Computed values

Li2Nb2SeTe3 in P3m1, at 4 GPa
functional: r²SCAN
modulus of rigidity (Hill average): 47.21 GPa
VRH-averaged elastic modulus E: 117.2 GPa
C11: 147.0 GPa
C12: 42.84 GPa
C13: 47.81 GPa

AlNbF₈ in Amm2, orthorhombic
functional: r²SCAN+D3(BJ)
remark: doubtful
conduction-band effective mass: 8.75 m_0

Pt₁₀CoNi in P2/m, monoclinic
functional: PET-OMat-S (machine-learned potential)
remark: not the ground state
softest optical mode frequency at q = 0 (negative if unstable): -29.22 cm⁻¹

MgTiHgGa in Pmmm, orthorhombic
functional: HSE12
electronic density of states near the Fermi level (within about 0.2 eV): 0.278 states/eV per atom
average Fermi velocity: 6.977 10⁵ m/s

alpha-cristobalite GeO2 in P41212
functional: mBJ
calculated minimum direct band gap: 6.178 eV
observed: GeO2 (rutile, P42/mnm): band gap 4.68 eV

Ta₄CoW₅ in P4/mmm, tetragonal, lattice parameters set to Ta₄NbW₅ values
functional: HSE
calculated bandgap: 0.0 eV

Sr₂Cu₂Al in R3̄m, rhombohedral, +1.2% isotropic strain within the (0001) plane
functional: optB88-vdW
electronic density of states near the Fermi level (within about 0.2 eV): 0.681 states/eV per atom

GdNiBi2 in P4/nmm
functional: EV93
electronic density of states near the Fermi level (within about 0.2 eV): 0.664 states/eV per atom
spin polarisation near the Fermi level: -11.32 %
maximum site-projected spin moment: 6.760 μ_B

Pb₂CaB₆O₁₂ in R3̄, rhombohedral
functional: MACE-MPA-0 (machine-learned potential)
softest optical mode frequency at q = 0 (negative if unstable): 58.53 cm⁻¹

NiSc in Pm-3m
functional: LDA
mean atomic volume: 15 Å³ per atom
observed: volume 15.94 Å³/atom (diffraction)

Fe₅Ir in Amm2, orthorhombic, sheared by +0.75% between the [100] and [001] axes
functional: HSEsol
calculated bandgap: 0.0 eV

Cd₅ZnS₅Se in Cm, monoclinic
functional: GLLB-SC
mh* (harmonic average over directions): 0.463 m_0

MnRh₂TeO₈ in P2/m, monoclinic
functional: OFR2
remark: doubtful: it includes the strain energy of another functional's geometry
formation energy: -1.2 eV atom⁻¹

Ag₂SnGeSi₂P₆ in P1, triclinic, ordering with P1 symmetry, 50% of pairs unlike
functional: LDA
electronic density of states near the Fermi level (within about 0.4 eV): 0.137 states/eV per atom

RhRu6Pt in P-6m2, on the lattice of RhCo6Pt
functional: LDA
electronic density of states near the Fermi level (within about 0.2 eV): 0.779 states/eV per atom

SrIn in Pm3̄m, cubic
functional: r²SCAN+D3(BJ)-ATM
mean atomic volume: 33 Å³ per atom